Simulation summary

DFT (PBEsol) gives K2AgVSe4 in Fddd a mean atomic volume of 27.7 A^3/atom. In the lab, K2AgVSe4 (Fddd) shows a volume of 28.67 Å³/atom (diffraction).
HISS+SOC predicts that the (11-20) surface of CsTiO6I in P312 (7.8 Å film) has an electron affinity χ of 4.58 eV.
DFT (r2SCAN) gives HfNiGe2 in Pmn2_1, #31 a ΔE_f of -0.36 eV atom⁻¹.
DFT (PBEsol) predicts that a V5Cr4Ni(110) slab in P4/mmm, #123 (6.1 Å film) has a workfunction of 4.90 eV.
DFT (PBEsol) gives the (100) surface of ZrAsS in Immm (8.9 Å film) an electronic DOS in a window of about ±0.2 eV centered on the Fermi energy of 0.130 states/eV per atom.
DFT (PBEsol) gives the (010) surface of MnP-type IrSi in Pnma (6.5 Å film) a workfunction of 4.87 eV. Experiment gives IrSi (Pnma) a work function of 5.08 eV (photoemission in UHV).
hybrid DFT (HSE06) gives ZnInNO in Pca21 a mean atomic volume of 13.7 A^3/atom.
DFT (PBEsol) predicts that a Co7Ge3(100) slab in C2/m, #12 (12.0 Å film) has a surface formation energy of 1.76 J m-2.